With PBEsol, we obtain for C<sub>4</sub>Mo<sub>2</sub>NbSi (P3m1, trigonal) (P3m1 order with 20% unlike pairs) a volume of 12.3 Å³/atom.
Calculations on AlS<sub>4</sub>SrV (P4/nbm, tetragonal) with HSE06 yield a volume of 24.2 Å³/atom.
Calculations on Ta8Cr (I4/mmm) with HSE06 yield a volume of 17.4 Å³/atom.
Calculations on ordered GaSe<sub>0.625</sub>S<sub>0.375</sub> (P3m1, trigonal) (at 0.5 GPa) with HSE06+D3 yield a volume of 23.4 Å³/atom.
With r2SCAN, we obtain for Mn<sub>3</sub>Pd<sub>5</sub> (P4/mmm, tetragonal) (spins alternating (110) planes) a volume of 14.8 Å³/atom.
Calculations on Co<sub>2</sub>Ni<sub>3</sub>Pd<sub>3</sub> (P2/m, monoclinic) with SevenNet-l3i5 (machine-learned potential) yield a volume of 12.7 Å³/atom.
With PBEsol+D3(BJ), we obtain for CuGaSiTe<sub>4</sub> (I-4, tetragonal) a volume of 27.6 Å³/atom.
With r2SCAN, we obtain for ordered Sn<sub>0.6</sub>Si<sub>0.4</sub> (R3m, rhombohedral) a volume of 28.7 Å³/atom.
With PET-OMat-S (machine-learned potential), we obtain for Ca<sub>2</sub>Cd<sub>3</sub>LaPdPt<sub>2</sub> (Amm2, orthorhombic) a volume of 23.3 Å³/atom.
With SOGGA, we obtain for CdClO<sub>2</sub>Sb (C2/m, monoclinic) a volume of 16.6 Å³/atom.
Calculations on MgCdGe (F-43m) (+1.5% uniaxial strain along [111]) with PBEsol yield a volume of 21.9 Å³/atom.
With r2SCAN, we obtain for ordered Hf<sub>2.5</sub>Zr<sub>0.5</sub>O (C2, monoclinic) a volume of 17.2 Å³/atom.
Calculations on ordered Hf<sub>1.5</sub>Ti<sub>0.5</sub>Ni<sub>3</sub> (Amm2, orthorhombic) with PBEsol yield a volume of 13.9 Å³/atom.
Calculations on La3ScPt4 (P4/mmm) with SevenNet-0 (machine-learned potential) yield a volume of 23.0 Å³/atom.
With PET-OMat-S (machine-learned potential), we obtain for Au<sub>3</sub>CsRb<sub>2</sub>Sb<sub>2</sub> (R-3m, rhombohedral) a volume of 36.5 Å³/atom.
Calculations on AlAuSc<sub>2</sub> (P4/mmm, tetragonal) with PET-MAD-S 1.6 (machine-learned potential) yield a volume of 19.4 Å³/atom.
With PBEsol, we obtain for CdCeCu2 (P63/mmc) a volume of 18.6 Å³/atom.
With MACE-MPA-0 (machine-learned potential), we obtain for SeW<sub>2</sub> (C2/m, monoclinic) a volume of 18.0 Å³/atom.
Calculations on ordered KFeAl<sub>0.5</sub>Ga<sub>0.5</sub>H<sub>6</sub> (C2, monoclinic) (-1.5% biaxial strain in the (001) plane) with r2SCAN yield a volume of 10.2 Å³/atom.
Calculations on GeHf<sub>3</sub>Si<sub>2</sub>Ta<sub>3</sub> (P-62m, hexagonal) with r2SCAN yield a volume of 17.7 Å³/atom.
As measured, CH4N2O (P-421m) has a volume of 9.11 Å³/atom (293 K, diffraction). Calculations on urea (CH<sub>4</sub>N<sub>2</sub>O) with HSE06+D3 yield a volume of 8.9 Å³/atom.
With r2SCAN, we obtain for Al<sub>4</sub>AsGa<sub>3</sub>P<sub>6</sub> (R3m, rhombohedral) a volume of 20.7 Å³/atom.
Calculations on ordered Hf<sub>2</sub>Zr<sub>0.5</sub>Ti<sub>0.5</sub>N<sub>2</sub>O<sub>3</sub> (Cm, monoclinic) (at 6 GPa) with r2SCAN yield a volume of 13.1 Å³/atom.
As measured, unstrained BaMg2O7Si2 (C2/c) has a volume of 13.19 Å³/atom (diffraction). Calculations on BaMg<sub>2</sub>O<sub>7</sub>Si<sub>2</sub> (C2/c, monoclinic) (+1.5% biaxial strain in the (001) plane) with r2SCAN yield a volume of 13.4 Å³/atom.